PET-OMat-S (machine-learned potential) predicts that Ta2NbN3 (P-62c) has a formation energy of -1.14 eV per atom.
PET-MAD-S 1.6 (machine-learned potential) gives chalcopyrite zinc tin diarsenide ((001) in-plane biaxial strain of +1%) an energy relative to the unstrained cell of 1.307 meV/atom and a mean in-plane stress, positive in tension of 0.816 GPa.
HSE12s+SOC gives Nb5Hf (C2/m) (-1.5% uniaxial strain along [100], other dimensions held) a density of states within about 0.2 eV of the Fermi level of 1.147 states/eV per atom, an energy relative to the unstrained cell of 2.829 meV/atom and a uniaxial stress, positive in tension of -3.519 GPa.
vdW-DF3-opt1 gives W2MoRu (Fm-3m) a formation energy of 0.17 eV per atom.
TASK gives macedonite (lead(II) titanate) (+1.5% [110] uniaxial strain, lateral dimensions fixed) a calculated band gap of 2.61 eV.
DFT (r2SCAN) gives In4PNSb2 (R3m) a lowest optical phonon at the zone centre (negative if imaginary) of 27.48 cm⁻¹.
LAK gives Sr2NiGe (R3m) (remark: doubtful: it includes the strain energy of another functional's geometry) a formation energy of -0.33 eV per atom.
DFT (r2SCAN) gives AlLa (Pm-3m) a density of states within about 0.2 eV of the Fermi level of 0.302 states/eV per atom, a mean Fermi velocity of 5.327 10⁵ m/s, a Drude plasma energy (mean over directions) of 3.134 eV and a resistivity times mean free path, ρλ (mean over directions) of 35.56 10⁻¹⁶ Ω m².
PET-MAD-S 1.6 (machine-learned potential) gives CaSrSTe (R3m) a bulk modulus of 46 GPa.
MACE-MPA-0 (machine-learned potential) gives Na2TlInBr4 (P2/m) (+3% strain applied along the [100] axis) a volume of 33.5 Å³ per atom.
DFT (PBEsol) predicts that Cd2PdCuP2 (P-6m2) has a lowest optical phonon at the zone centre (negative if imaginary) of -81.76 cm⁻¹.
HISS gives BaIn2SnO6 (R3) a calculated band gap of 3.56 eV.
HSE12s predicts that LaCu2Al3 (P6/mmm) has a volume of 17.9 Å³ per atom.
DFT (PBEsol) predicts that Ba2MnCo3Sb4 (C222) has a mean distance from Mn to its 4 nearest neighbours of 2.581 Å.
CHGNet 0.3.0 (machine-learned potential) predicts that ZnRhF6 (R-3) has a lowest optical phonon at the zone centre (negative if imaginary) of 122.5 cm⁻¹.
SCAN+rVV10 gives Ga3AlNP3 (Pmm2) a volume of 17.7 Å³ per atom.
DFT (r2SCAN) gives Ta2AuAl (P4/mmm) (remark: doubtful) a resistivity from phonons at 300 K (in the basal plane) of 14.51 μΩ cm.
HISS predicts that SrCuSeF (P4/nmm) (-2% uniaxial strain along [110]) has a calculated band gap of 2.97 eV. When SrCuSeF (P4/nmm) is measured, the band gap is 2.8 eV (film, UV-vis-NIR optical transmission).
hybrid DFT (HSE06) gives YPd2Sn (Fm-3m) (at 2.5 GPa) a density of states within about 0.2 eV of the Fermi level of 0.399 states/eV per atom and a mean Fermi velocity of 6.385 10⁵ m/s.
LDA+SOC gives PtAg5 (P-6m2) a density of states within about 0.2 eV of the Fermi level of 0.349 states/eV per atom.
DFT (r2SCAN) predicts that SrNbNO2 (P4mm) has a volume of 14.0 Å³ per atom.
PET-OMat-S (machine-learned potential) gives alpha-ZnP2 (P43212) (+2% biaxial strain in the (001) plane) a volume of 20.7 Å³ per atom. In experiments on unstrained ZnP2 (P41212), the volume is 19.99 Å³/atom (diffraction).
hybrid DFT (HSE06) predicts that YLaAl2Si2 (P-3m1) has a formation energy of -0.71 eV per atom.
hybrid DFT (HSE06) gives ZnMoN2 (P6_3mc) (remark: doubtful) a calculated band gap of 0.48 eV.
DFT (r2SCAN) predicts that Sc4GaN5 (R-3m) has a hole mass (harmonic mean over directions) of 0.655 m_e.
DFT (r2SCAN) predicts that RuPtRhAl3 (Amm2) has a volume of 14.1 Å³ per atom.
DFT (r2SCAN) gives cadmium tin diarsenide (P-4m2) ((001)-plane biaxial strain: +2.4%, cell clamped out of plane) an energy relative to the unstrained cell of 11.12 meV/atom and a mean in-plane stress, positive in tension of 2.601 GPa.
DFT (r2SCAN) gives RbLiTeO4 (I-4) an electron effective mass of 0.69 electron masses.
DFT (r2SCAN) gives KBiSe2 (R3m) (under 6 GPa pressure) a change in volume of -11.84 %.
r2SCANh gives Cd5S2Se3 (R3m) ((0001) in-plane biaxial strain of +1%) a calculated band gap of 1.60 eV.
DFT (r2SCAN) gives Ti4AuGaC2 (P-6m2) a density of 7.294 g/cm³, a mean distance to the nearest neighbour of 2.294 Å, a lattice constant a of 3.064 Å, a lattice constant c of 13.50 Å and a mean distance from the Ga site to its 12 nearest neighbours of 2.940 Å.
r2SCAN+rVV10 predicts that LaHfAs2 (R-3m) has a volume of 23.7 Å³ per atom.